We ran PBEsol on a (11-20)-oriented slab of B2 Ta1 (thickness of about 9 Å, with substitution of the outermost Ta by Mn) and found that its WF is 5.39 eV.

We ran PBE on the Bi_Pt defect in a sheet of Pt1 Se2 (doped with 14.3% bismuth) and found that its WF is 4.98 eV.

When the (010) surface of Fe3Co in Cmmm (6.0 Å film) is calculated with PBE, the WF is 4.83 eV.

When the (100) surface of CaAgNiP2 in I-4m2 (4.0 Å film) is calculated with PBE, the WF is 2.99 eV.

We ran PBEsol on the (11-20) surface of Si2CGe in R3m (5.0 Å film) and found that its WF is 4.88 eV.

We ran RPBE on a (100)-oriented slab of Ni1 Si1 (thickness of about 10 Å, with substitution of the outermost Si by Ge) and found that its WF is 4.54 eV.

We ran PBE on a two-dimensional structure of hexagonal graphite (C) (2-layer) (remark: doubtful) and found that its WF is 4.13 eV. Experimentally, C (graphene monolayer, P63/mmc) has a work function of 4.4 eV (monolayer, UPS).

We ran PBEsol on the (100) face of tetragonal ZrAl3 (6.0-Å-thick slab) and found that its WF is 4.34 eV. As measured, ZrAl3 (phase not stated) has a work function of 3.31 eV (1400 K, approximate).

We ran optB88-vdW on a sheet of WTe2 in Pmn21 (2 layers) (remark: doubtful: the result may have an error that comes from the set-up or the analysis) and found that its WF is 4.50 eV. Experimentally, WTe2 (Pmn21) has a work function of 4.9 eV ((001) face, laser ARPES).

We ran PBEsol on the (11-20) face of Ag1 Al1 Cu2 Li4 in R-3m (6.4-Å-thick slab) and found that its WF is 3.57 eV.

When the (010) face of Si4 Ta1 Ti1 in Amm2 (5.3-Å-thick slab) is calculated with PBE, the WF is 4.60 eV.

When a two-dimensional structure of Nb1 Pd1 S6 Ta1 in Cm (1 ML) is calculated with PBEsol, the WF is 5.67 eV.

When the (100) surface of PdNiGe2 in Pmn21 (7.1 Å film) is calculated with PBE, the WF is 4.43 eV.

We ran LDA on the (101) face of B1 Co2 in I4/mcm (7.9-Å-thick slab) and found that its WF is 5.11 eV.

When a sheet of HfSn2Te5Se is calculated with LDA (remark: doubtful), the WF is 5.40 eV.

We ran LDA on the (100) face of Co1 Fe1 Ni1 in I4mm (6.2-Å-thick slab) and found that its WF is 4.38 eV.

When the (110) face of C5 Hf4 Nb1 in I4/mmm (6.9-Å-thick slab) is calculated with rev-vdW-DF2, the WF is 4.11 eV.

We ran LDA on the (001) surface of rock-salt TiN in Fm-3m (18.9 Å film) and found that its WF is 3.32 eV. When TiN (Fm-3m) is measured, the work function is 4.7 eV.

When the (001) face of Co1 Ni2 Si6 in Immm (22.6-Å-thick slab) is calculated with PBEsol, the WF is 4.88 eV.

When the neutral V_Te defect in a sheet of Pt2 S1 Te1 (supercell size: 36 atoms) is calculated with LDA (remark: doubtful), the WF is 4.75 eV.

We ran PBEsol on the (110) face of C2 Ta1 Ti1 in P4/mmm (6.6-Å-thick slab) and found that its WF is 3.73 eV.

We ran PBEsol on the (100) face of tetragonal Pt2Si (7.9-Å-thick slab) and found that its WF is 5.27 eV. In experiments on Pt2Si (I4/mmm), the work function is 5.6 eV (approximate mid-value of reported values).

We ran PBE on a (10-11)-oriented slab of Mg (thickness of about 11 Å, with substitution of the outermost Mg by Li) and found that its WF is 3.54 eV.

When the (001) surface of B20 CoSi in P213 (8.9 Å film) is calculated with rVV10, the WF is 4.70 eV. As measured, CoSi (P213) has a work function of 4.87 eV (polycrystal).